Calculated properties

B3 aluminum phosphide by r2SCAN => calculated largest gap near EF 1.919 eV, calculated E_LUMO − E_HOMO 1.919 eV [measured: band gap 2.52 eV (zincblende, 300 K, indirect)]
Au (gold), (111) surface, 11.7 Å film by LDA => surface energy per unit area 1.1 J m⁻² [measured: Au (fcc, Fm-3m): mean surface energy 1.4 J/m²]
Ta1 W1(100) surface [C2/m], 6.4 Å film by r2SCAN => near-Fermi-level density of states (DOS, window half-width ≈ 0.2 eV) 1.048 states/eV per atom
Zn5S3SeTe [Cm], neutral S vacancy (site 3 of 3), 30-atom cell by r2SCAN => calculated largest gap near EF 0.318 eV, calculated E_LUMO − E_HOMO 0.318 eV
cubic potassium tantalate by WC => mean atomic volume 13 A^3/atom [measured: volume 12.69 Å³/atom (298 K, diffraction)]
Ti4Al2CN [P-3m1], neutral C vacancy, 32-atom cell by PBE => near-Fermi-level density of states (DOS, window half-width ≈ 0.4 eV) 0.535 states/eV per atom
Mg2SnS3 [Immm], (010) surface, 11.0 Å film by HSE06 => EA 2.4 eV
Ga2O3 (gallium oxide) [P-1] by HSE06@PBE => calculated largest gap near EF 3.656 eV, calculated E_LUMO − E_HOMO 3.656 eV [measured: Ga2O3 (β, C2/m): band gap 4.8 eV (298 K)]
Fe4Co6MnNi5 [Fmmm] by MEAM (force field) => Debye temperature ΘD from the average sound velocity 457.2 K
ilmenite zinc metastannate(0001) surface, 9.5 Å film by PBE+D3(BJ) (remark: doubtful: it includes the strain energy of another functional's geometry) => surface energy per unit area 0.7 J m⁻²
KScO2 [R-3m], Rb substituting for K, 1 in 7 by LDA => ΔE_sub 0.4 eV
TaNbP2 [Imm2], (100) surface, 5.0 Å film by PBEsol (remark: doubtful: it includes the strain energy of another functional's geometry) => surface energy per unit area 3.1 J m⁻²
khatyrkite (Al2Cu), (101) surface, 5.7 Å film by PBEsol => E_vac − EF 4.3 eV
ordered Cs0.5Rb1.5PdBiAs [Amm2] by LDA => mean atomic volume 32 A^3/atom
ordered Zr0.5Ti0.5O2(001) surface [P21], 15.4 Å film by RPBE (remark: doubtful: it includes the strain energy of another functional's geometry) => surface energy per unit area 2.0 J m⁻²
Ta2AsP [Imm2], (010) surface, 5.1 Å film by PBE => E_vac − EF 4.5 eV